Computed values

[DFT (r2SCAN)] tetragonal TiAu2 in I4/mmm, no. 139, NM calculation: atomic volume = 17 Å3/atom; vs lab value: TiAu2 (I4/mmm): volume = 16.74 Å³/atom (diffraction)
[DFT (r2SCAN)] trigonal Ca4Ta2O9 in P-3c1, no. 165: density = 5.48 g/cc, formation energy with respect to competing phases = 16 meV/atom, energy of cohesion = 6.65 eV/atom
[DFT (r2SCAN)] hexagonal AgZnPO4 in P63, no. 173: calculated VBM–CBM gap = 2.4 eV
[DFT (r2SCAN)] monoclinic Dy3Lu2Se7 in C2/m, no. 12 (remark: 4f moments left out): magnetic moment = 0.0 μ_B/atom